Simulation summary

Q: What does GW (G0W0 from PBE) give for 2H-CuAlO2?
A: The computed energy gap is 2.92 eV.

Task: estimate the DFT (PBE) result for WLi (Pmma).
Answer: computed energy gap 0.00 eV

Q: What does r2SCAN meta-GGA give for Sr2ZrTiO6 (P4/mmm)?
A: The computed energy gap is 2.19 eV.

Q: What does optB88-vdW give for LaAgO2 (R-3m)?
A: The computed energy gap is 2.81 eV.

Task: estimate the r2SCAN meta-GGA result for ordered Hf0.5Ti0.5Mo (P2/m) (pressure: 3 GPa).
Answer: computed energy gap 0.00 eV

As measured, In0.5Al0.5N (alloy, wurtzite, P63mc) has an optical gap of 2.56 eV (film, sputtered on sapphire, degenerate n-type 10^20-10^21 cm-3, Burstein-Moss shifted).
Task: estimate the HSE06 hybrid DFT result for ordered In0.5Al0.5N (P3m1).
Answer: computed energy gap 1.73 eV

Task: estimate the rev-vdW-DF2 result for MnFeP2S6 (C2) (uniaxial strain ε = +1.5% along [010]).
Answer: computed energy gap 0.00 eV

Task: estimate the SCAN result for L12 ZnPt3 (Pm-3m).
Answer: computed energy gap 0.00 eV

When Cd0.5Zn0.5Se (alloy, F-43m) is measured, the band gap is 2.1 eV (experimental value quoted from Adachi's 2009 compilation).
Q: What does HSE06@PBE give for ordered Cd0.5Zn0.5Se (P3m1)?
A: The computed energy gap is 1.45 eV.

Task: estimate the PW91 result for GaAl2As3 (P3m1).
Answer: computed energy gap 1.09 eV

In the lab, SiC (P63mc) shows a band gap of 3.26 eV (4H polytype).
Q: What does DFT (PBEsol) give for 4H-SiC (P63mc)?
A: The computed energy gap is 2.11 eV.

Q: What does DFT (PBEsol) give for ZnCrTe2 (Pmmm) (remark: not the ground state)?
A: The computed energy gap is 0.00 eV.